DFT results

EuIr2Si2 (I4/mmm) / HSE06 / T_D: 382 K [experiment: Debye temperature 270 K (single crystal, calorimetric, low-temperature specific heat)]
triclinic CuWO4 / revPBE (remark: it relaxed far from the starting structure) / bulk modulus B: 53 GPa [experiment: bulk modulus 139 GPa]
monoclinic Sm2O3 / PBE0 / V/N: 15 Å3/atom [experiment: volume 14.97 Å³/atom (diffraction)]
wurtz-kesterite Li2ZnSnSe4 / AM05 / formation enthalpy: -0.8 eV atom⁻¹
ScCu2 (#139) / AM05 / lattice parameter along the a axis: 3.250 Å / unit-cell parameter c: 8.272 Å
SrFe2As2 (#139) / PBEsol (remark: without LO-TO splitting) / top zone-centre optical mode: 328 cm^-1 [experiment: highest zone-centre phonon 264 cm⁻¹ (tetragonal ThCr2Si2 type, 300 K, polarized Raman scattering)]
K4Ge(P2S6)2 (#15) / vdW-DF3-opt2 / formation enthalpy: -0.7 eV atom⁻¹
enargite-type Cu3PS4 / LAK / formation enthalpy: -0.4 eV atom⁻¹
tetragonal KN3 (#140) / B3LYP (remark: of the electrons alone, at long wavelengths) / refractive index: 1.54 / birefringence: 0.213 [experiment: size of the birefringence 0.14 (at 589 nm, approximate value)]
KTiO(AsO4) (Pna21) / HSEsol / lattice parameter along the a axis: 13.041 Å / cell parameter along the b axis: 6.532 Å / unit-cell parameter c: 10.691 Å [experiment: a = 13.103, b = 6.558, c = 10.746 Å (293 K, diffraction, on the paper's own axes)]
L10 FePt (P4/mmm) / r2SCAN, corrected for spin-orbit coupling / formation enthalpy: -0.3 eV atom⁻¹ [experiment: formation enthalpy -45.9 kJ/mol (give or take 0.02)]
B2 CoAl / MS2 / C33: 308 GPa / C44: 157 GPa / C66: 157 GPa